Simulation summary

Formula; Symmetry; Case; Functional; Remark; Result; observed
ThPd₂Si₂; -; thin (100)-oriented layer, t ≈ 10 Å, outermost Pd atoms replaced with Mn; LDA; -; workfunction 4.20 eV; -
4H-SiC; P63mc; (10-10) surface, 10.7 Å film, hydrogen-capped; PBEsol+D3; -; E_vac − E_CBM 2.55 eV; -
rocksalt tin monoselenide(001); -; 6.0 Å thick film; HSE06; -; calculated energy gap 1.47 eV; bulk SnSe (orthorhombic (GeS-type, Pnma)): band gap = 0.99 eV (single crystal, 20 K, x-polarised optical absorption)
CaMg₂AsN; C2/m, no. 12; -; PBE; doubtful; static dielectric constant κ 11.5; -
Fe2P-type palladium silicide; -; -; LAK; -; average DOS within approximately ±0.4 eV of the Fermi level 0.212 states/eV per atom; -
CdZnS₂; P3m1, no. 156; Ga substituting for Cd, on 1 of 9 sublattice sites; PBEsol; -; "calculated width of the largest electronic gap close to EF 1.298 eV; calculated energy gap between occupied and unoccupied states 0.000 eV"; -
RbAgHfTe3; P21/m; (010) surface, 8.3 Å film; PBEsol; -; "average nearest-neighbor distance ⟨dNN⟩ 2.857 Å; distance between the top and bottom atomic planes of the slab 7.540 Å; minimum interatomic distance 2.679 Å"; -
Pt₂Cu₂TeS₃; I4/mmm, no. 139; -; PBEsol; -; formation energy -0.05 eV/atom; -